According to r2SCAN, AlSi2As (R3m) has an enthalpy of formation of -0.21 eV/atom. At the HSE06 level, β′-MoO3 (P2_1/c) shows a calculated direct band gap of 2.83 eV. Experiment gives MoO3 (orthorhombic alpha-MoO3, Pnma) a smallest direct gap of 3.2 eV (nanostructure, diffuse reflectance spectroscopy). At the r2SCAN+rVV10 level, KCa3GaAl2Ge3O14 (P1) shows a modulus of rigidity (G) of 43 GPa and a Young's modulus of 112 GPa. According to r2SCAN, ZnSc12N13 (I4/m) (element: Sc) has an average Sc 2p3/2 screening shift of 1.50 eV.